Calculated properties

## CoYZn₄ (R3m)
r2SCAN results
cell volume per atom: 15.4 Å³ per atom

## Sc2Nb3Mn9Al (Imma)
PBEsol results
cell volume per atom: 13.2 Å³ per atom

## OV (Pmmn)
r2SCAN+rVV10 results
cell volume per atom: 9.6 Å³ per atom
lab value: OV (Fm-3m): volume 8.74 Å³/atom (diffraction)

## Cs6WAs4 (P-43m)
r2SCAN results
cell volume per atom: 52.8 Å³ per atom